{"compound": "Hf2ReIr", "space_group": "#123", "method": "r2SCAN", "cell volume per atom [Å³ per atom]": 17.3}
{"compound": "Re2MnOsIr4", "space_group": "#51", "method": "r2SCAN", "rms Fermi velocity [10⁵ m/s]": 3.60, "unscreened plasma frequency along a [eV]": 4.60, "b-axis plasma energy ħω_p [eV]": 4.67, "plasma frequency for light polarized along c [eV]": 1.94}
{"compound": "NiPd3", "space_group": "#129", "system": "(101) slab", "method": "r2SCAN", "surface formation energy [J m-2]": 1.81}
{"compound": "Sr3Bi4O9", "space_group": "#1", "method": "r2SCAN+rVV10", "formation energy per atom [eV/atom]": -2.03}
{"compound": "AcNbO4", "space_group": "#62", "method": "HSE06", "calculated E_gap [eV]": 4.61}
{"compound": "calcium tetrafluoroborate (Ca(BF4)2)", "space_group": "#126", "experiment": "Ca(BF4)2 (Pbca): volume 12.56 Å³/atom (diffraction)", "method": "r2SCAN", "cell volume per atom [Å³ per atom]": 13.6}
{"compound": "CaMgS2", "space_group": "#227", "method": "r2SCAN+rVV10", "cell volume per atom [Å³ per atom]": 20.1}
{"compound": "Cs2ZnTe2", "space_group": "#132", "method": "r2SCAN+rVV10", "cell volume per atom [Å³ per atom]": 41.5}